DFT results

paramontroseite VO2 (Pnma, no. 62), Zr substituting for vanadium, 1/8 substitution / r²SCAN+D3(BJ)-ATM (remark: doubtful: the cells may differ in a second way, such as a distortion that only some of them made, so their differences needn't come from the stated change) / density of states within about 0.4 eV of the Fermi energy: 0.378 states/eV per atom / largest atomic spin magnetic moment: 1.048 μ_B
La3W2N6 (I4/mmm), neutral La vacancy (9-fold site), 33-atom cell / HISS / density of states within about 0.4 eV of the Fermi energy: 0.224 states/eV per atom
Pt2Ru2Mo2WTa (Cmmm, no. 65) / GGA-PBEsol / average volume per atom: 14.9 A^3/atom
Ga4NiCa (Pmma, no. 51) / r2SCAN meta-GGA / density of states within about 0.4 eV of the Fermi energy: 0.302 states/eV per atom
CdLi2SiS4 (I-4, no. 82), In substituting for Si, 1/4 substitution / HSE06 hybrid DFT / computed largest eigenvalue gap in the neighborhood of the Fermi level: 4.035 eV / computed E_LUMO − E_HOMO: 0.000 eV [experiment: undoped CdLi2SiS4 (Pmn21): band gap = 3.76 eV]
PdY2As2 (P6_3mc, no. 186), Ni substituting for Pd, 1/8 substitution / r2SCAN meta-GGA / density of states within about 0.4 eV of the Fermi energy: 0.201 states/eV per atom
Sc3RuGa3Ge2 (P31m), neutral Sc interstitial, 54-atom cell, from the pure elements / SevenNet-0 (machine-learned potential) / formation energy E_f: 1.30 eV
ordered Cd0.75Hg0.25S0.75Se0.25 (010) surface (Cm, no. 8), film thickness 4.2 Å / HSE06 hybrid DFT / E_vac − E_VBM: 6.52 eV
Ru16IrCo (C2/m, no. 12) / r2SCAN meta-GGA / average volume per atom: 13.5 A^3/atom
Zn2Pd2Ba (Fmmm, no. 69) / GGA-PBEsol / computed E_gap: 0.00 eV
HfRhAl (Pnma), (100) surface, 12.6 Å film / r²SCAN+SOC / vacuum work function: 3.24 eV
CoPtNiAl (R3m), (11-20) surface, 4.0 Å film / EAM (force field) / surface energy per unit area: 2.06 J m⁻²